Compound  Space group  Case  Method  Remark  Result  experiment
MgK2SiO4  F-43m, no. 216  -  HSE06@PBE  -  calculated band gap 4.41 eV  -
La2YAl3O9  Cmmm  +2.4% biaxial strain in the (001) plane, other dimensions held  optB88-vdW  -  mean electron mass 0.54 electron masses  -
Ti2BiLiO6  R3, no. 146  (0001)-plane biaxial strain: +3%, cell clamped out of plane  DFT (PBEsol)  -  energy relative to the unstrained cell 16.95 meV/atom; mean in-plane stress, positive in tension 7.986 GPa  -
Cd2SSe  I212121, no. 24  -  DFT (PBEsol)  -  energy of formation -0.59 eV per atom  -
cubic PbTiO3  Pm-3m  -  BLYP  -  shear modulus (Hill average) 88.64 GPa; Young's modulus (Hill average) 226.1 GPa; elastic constant C11 266.1 GPa; elastic constant C12 118.7 GPa; elastic constant C44 100.3 GPa  C11 234 GPa (cubic paraelectric, 783 K), C44 62 GPa (cubic paraelectric, 783 K); PbTiO3 (P4mm): Young's modulus 81 GPa (298 K)
GaBN2  R3m, no. 160  -  WC  -  hole mass (harmonic mean over directions) 0.559 m_e  -
ZrPbO3  P4mm, no. 99  (001)-plane biaxial strain: -0.75%  DFT (PBE)  -  volume 14.9 Å³ per atom  unstrained ZrPbO3 (Pbam): volume 14.27 Å³/atom (100 K, diffraction)
Fe5NdP3  Cmcm, no. 63  -  DFT (PBE)  -  energy of formation -0.69 eV per atom  -
FeCo  Pmm2, no. 25  (001)-plane biaxial strain: -3%, cell clamped out of plane  DFT (PBEsol)  -  calculated band gap 0.00 eV  unstrained FeCo (phase not stated): band gap 0 eV (metallic, no gap)
AlGaTe2  -  two-dimensional structure, in-plane εxx = εyy = -0.8%  PBE+D3(BJ)  doubtful  electron affinity 3.50 eV  -
YSmCuO4  I4mm  on the lattice of LaSmCuO4  DFT (PBE)  -  density of states within about 0.2 eV of the Fermi level 0.796 states/eV per atom; spin polarisation near the Fermi level 87.19 %; largest spin moment on one atom 4.968 μB  -
Heusler Co2MnSi  Fm-3m  -  DFT-LDA  doubtful  density of states within about 0.2 eV of the Fermi level 0.421 states/eV per atom; spin polarisation near the Fermi level 41.01 %  -
Zn7MgO8  C2/m, no. 12  (001)-plane biaxial strain: +1%  DFT (PBEsol)  -  calculated band gap 1.09 eV  -
AgMgB2  P-6m2, no. 187  under 6 GPa pressure  PBE+D3(BJ)  -  density of states within about 0.2 eV of the Fermi level 0.287 states/eV per atom; mean Fermi velocity 7.806 10⁵ m/s  -
KLi7Ni2O6  C2/m  -  r2SCAN meta-GGA  -  largest spin moment on one atom 1.460 μB  -
AlInO3  P63/mmc, no. 194  (0001)-plane biaxial strain: -1.5%  DFT (PBE)  -  mean electron mass 0.28 electron masses  -